DFT results

crystal	space group	system	method	theoretical bandgap energy [eV]	measured
beta-tin(IV) nitride (0001)	P6_3/m	film 8.6 angstroms in thickness	r²SCAN	0.32	bulk Sn3N4 (γ, spinel, Fd-3m): band gap 1.55 eV
WMo2S6	-	freestanding sheet	HSEsol	2.08	-
CoCu2 (001)	I4/mmm	film 22.0 angstroms in thickness	PBEsol	0.00	-
BaCdAsF (100)	P4/nmm	film 6.6 angstroms in thickness	PBE0@PBE	1.97	-
VPtSi	F-43m	-	PBE	0.00	-
zinc-blende cadmium(II) sulfide	F-43m	-	PBE	1.04	band gap 2.42 eV (sphalerite, 298 K)
Cs4Si2As3P	Cm	-	HSE06@PBE	1.84	-
Ga6TeS2Se3	P321	-	TASK	2.03	-
CaPbHf2O6	Pmm2	-	HSE06	4.56	-
scheelite-type lead(II) tungstate (001)	-	film 9.0 angstroms in thickness	rev-vdW-DF2	3.04	bulk PbWO4 (I41/a): optical gap 4.3 eV (exciton peak from polarized reflectivity)
MoSSe	P6_3mc	freestanding sheet, 4-layer stack	PBE+D3(BJ)	0.00	MoSSe (P3m1): optical gap 1.78 eV (film, 1 layer, 0 K, photoluminescence of the neutral exciton)
In2GaSb3	P3m1	(11-20) surface, 9.0 Å film	PBEsol	0.64	-